Computed values

Crystal; Space group; Method; Volume [Å³ per atom]; lab value
Cs4Rb10Si4Te3F24; R-3m; r2SCAN; 24.6; -
GaV2N MAX phase; -; r2SCAN; 11.7; -
Mg3Y2Ge3O12; I41/acd; r2SCAN; 11.3; -
CuZr2O5; P-1; r²SCAN+U+rVV10; 11.5; -
TiB2; I41/amd; PBEsol; 8.3; TiB2 (P6/mmm): volume 8.59 Å³/atom (diffraction)
V5Ga3O; P63/mcm; r2SCAN; 13.1; -
Al7PbTl3O13; R3c; r2SCAN; 15.9; -
MgNi4As2; P42/mnm; r2SCAN; 13.3; -
TlSe-type InTlS2; -; r2SCAN; 26.1; InTlS2 (P63/mmc): volume 23.43 Å³/atom (diffraction)
Al2Au14Ni43; P-3; r2SCAN; 12.4; -
InGaAs2; Pna21; r²SCAN+rVV10; 25.1; -
LiB20N20; P2/m; r²SCAN+D4; 8.5; -